1. cubic YAuCu4 in No. 216, Hf substitutional on Y, 1 in 4: vdW-DF-cx density of states within about 0.4 eV of the Fermi level 0.466 states/eV per atom
2. 2H-WS2 in No. 194, 2D slab, 2 layers: r2SCAN+rVV10 electron affinity 3.96 eV [measured: WS2 (R3m): electron affinity 3.62 eV (film, 1 layer, inverse photoemission with UPS)]
3. orthorhombic Si7C6Ge in No. 44: PBE density of states within about 0.4 eV of the Fermi level 0.072 states/eV per atom
4. (11-20) trigonal TiNbN2 surface in No. 156, 4.8 Å film: PBE mean distance to the nearest neighbour 1.947 Å, distance between the film's outermost nuclei 3.480 Å, shortest distance between two atoms 1.907 Å
5. (0 0 1) rock-salt CsCl surface, 13.8 Å film: HSE06@PBE electron affinity 0.86 eV
6. (0 1 0) monoclinic MoGeSi surface in No. 11, 6.8 Å film: PBE density of states within about 0.2 eV of the Fermi level 0.374 states/eV per atom
7. trigonal Al2AsSb in No. 156: PBEsol bulk modulus 61 GPa
8. (1 0 0) tetragonal Ga2AlP3 surface in No. 119, 7.7 Å film: HSE06@PBE ionization potential 5.96 eV
9. tetragonal BaCaZr2O6 in No. 121: r2SCAN (remark: doubtful: the result may have an error that comes from the set-up or the analysis) mean electron effective mass 1.28 electron masses
10. MoSeTe, 2D slab: PBE (remark: doubtful) ionization potential 4.78 eV
11. InAlP2 in P-4m2, Pb substituting for In, 1 in 8: HSE06 (remark: doubtful) net spin moment of the cell 0.500 μB, largest spin moment on one atom 0.053 μB
12. (0001) rhombohedral Fe2S3 surface in No. 167, 9.1 Å film: r2SCAN+rVV10 (remark: doubtful: it includes the strain energy of another functional's geometry) surface energy 1.57 J/m²
13. rhombohedral Cd2AsPSe6 in No. 146, 2D slab, 4 layers: rVV10 (remark: doubtful) ionization potential 5.93 eV
14. orthorhombic NiIrGeSi in No. 25: SevenNet-0 (machine-learned potential) (remark: doubtful: the cell and its end members may not have kept one structure) energy of mixing from Ni2GeSi and Ir2GeSi in the Pmm2 structure -40.69 meV/atom
15. AlScO3 in C2/m: MACE-MPA-0 (machine-learned potential) volume 11.6 Å³ per atom [measured: AlScO3 (Pnma): volume 9.30 Å³/atom (293 K, diffraction)]
16. tetragonal WGeSi in No. 107, neutral W-site vacancy, 27-atom cell: PBEsol mean outward shift of the defect site's first shell of neighbours -0.026 Å, largest shift of a host atom 0.096 Å
17. CoAgSn2 in Pmn21, (100) surface, 7.8 Å film: r2SCAN (remark: doubtful: it includes the strain energy of another functional's geometry) surface energy 0.53 J/m²
18. (10-10) wurtzite CuCl surface, 9.7 Å film: PBE ionization potential 5.38 eV
19. (1 1 0) tetragonal Nb2SiC surface in No. 123, 4.8 Å film: PBE density of states within about 0.2 eV of the Fermi level 0.525 states/eV per atom
20. orthorhombic La2Al3In in No. 25, Zn substitutional on Al (next to 2 Al and 1 In), 4.17% Zn: PBEsol lattice constant a 3.830 Å, lattice constant b 4.686 Å, lattice constant c 8.137 Å, mean distance from the doped site to its 3 nearest neighbours 2.679 Å, change in volume per atom -0.052 %
21. CaCd2P2 in P-3m1, (11-20) surface, 8.6 Å film: PBE0@PBE electron affinity 3.04 eV
22. hexagonal TaNbCr4 in No. 186: PBE density of states within about 0.4 eV of the Fermi level 1.040 states/eV per atom
23. (1 0 0) MnP-type NiSi surface in No. 62, 7.7 Å film: PBE (remark: doubtful) density of states within about 0.2 eV of the Fermi level 0.569 states/eV per atom
24. monoclinic HfTiGeSi3 in No. 5: PBE density of states within about 0.4 eV of the Fermi level 0.343 states/eV per atom
25. tetragonal Pb2TiNbO6 in No. 123: PBE+U density of states within about 0.4 eV of the Fermi level 0.256 states/eV per atom
26. (11-20) rhombohedral InGaZnO4 surface in No. 160, 6.6 Å film: r2SCAN surface energy 1.21 J/m²
27. (11-20) WC-type MoC surface, 4.4 Å film: PBE work function 4.23 eV [measured: MoC (phase not stated): work function 3.8 eV]
28. (0 1 0) orthorhombic SiO2 surface in No. 33, 14.2 Å film: SCAN (remark: doubtful: it includes the strain energy of another functional's geometry) surface energy 2.15 J/m² [measured: SiO2 (phase not stated): mean surface energy 0.307 J/m² (silica)]
29. hexagonal Na3I2Br in No. 187: PBE+D3(BJ) mean electron effective mass 0.30 electron masses
30. monoclinic NbWS4 in No. 8, 2D slab, 1 layer: RPBE (remark: doubtful: it includes the strain energy of another functional's geometry) formation energy -0.82 eV per atom
31. Ti3AlN4 in P3m1, neutral Al vacancy, 32-atom cell, from the pure elements: PBE (remark: doubtful: it includes the strain energy of another functional's geometry) formation energy 2.41 eV
32. monoclinic HfNbS4 in No. 10, 2D slab, 1 layer: PBE+D3(BJ) cleavage energy 0.50 J/m²